DFT results

When LiLa$_{2}$NbO$_{6}$ in P2$_{1}$/c, #14 is calculated with r²SCAN, the highest vibration at Γ, without the longitudinal shift is 716 cm⁻¹, the scattering efficiency of the strongest Raman line between 120 and 400 cm⁻¹ is 72.9 10⁻⁹ per cm and steradian, the scattering efficiency of all the Raman lines between 120 and 400 cm⁻¹, longitudinal ones aside is 420.0 10⁻⁹ per cm and steradian and the share of the strongest Raman line between 120 and 400 cm⁻¹ in the spectrum's area is 7 %.
We ran r²SCAN on cubic double perovskite strontium aluminum niobate and found that its highest vibration at Γ, without the longitudinal shift is 849 cm⁻¹, its strongest Raman line between 120 and 400 cm⁻¹ is 142 cm⁻¹, its scattering efficiency of the strongest Raman line between 120 and 400 cm⁻¹ is 66.6 10⁻⁹ per cm and steradian, its scattering efficiency of all the Raman lines between 120 and 400 cm⁻¹, longitudinal ones aside is 66.6 10⁻⁹ per cm and steradian and its share of the strongest Raman line between 120 and 400 cm⁻¹ in the spectrum's area is 12 %.
When barium zinc niobate (Ba$_{3}$ZnNb$_{2}$O$_{9}$) in P$\bar{3}$m1, #164 is calculated with r²SCAN, the highest vibration at Γ, without the longitudinal shift is 784 cm⁻¹, the strongest Raman line between 120 and 400 cm⁻¹ is 374 cm⁻¹, the scattering efficiency of the strongest Raman line between 120 and 400 cm⁻¹ is 88.1 10⁻⁹ per cm and steradian, the scattering efficiency of all the Raman lines between 120 and 400 cm⁻¹, longitudinal ones aside is 118.4 10⁻⁹ per cm and steradian and the share of the strongest Raman line between 120 and 400 cm⁻¹ in the spectrum's area is 14 %. Experiment gives it a highest zone-centre phonon of 783.7 cm⁻¹ (powder, 295 K, Raman).
When barium aluminum niobate (Ba$_{2}$AlNbO$_{6}$) in Fm$\bar{3}$m, #225 is calculated with r²SCAN, the highest vibration at Γ, without the longitudinal shift is 761 cm⁻¹, the strongest Raman line between 120 and 400 cm⁻¹ is 140 cm⁻¹, the scattering efficiency of the strongest Raman line between 120 and 400 cm⁻¹ is 43.3 10⁻⁹ per cm and steradian, the scattering efficiency of all the Raman lines between 120 and 400 cm⁻¹, longitudinal ones aside is 43.3 10⁻⁹ per cm and steradian and the share of the strongest Raman line between 120 and 400 cm⁻¹ in the spectrum's area is 7 %.